Calculated properties

cubic BaPbO3 (Pm-3m) by r2SCAN -> V/N 15.8 Å^3/atom; vs measured: BaPbO3 (C2/m): volume 15.47 Å³/atom (diffraction)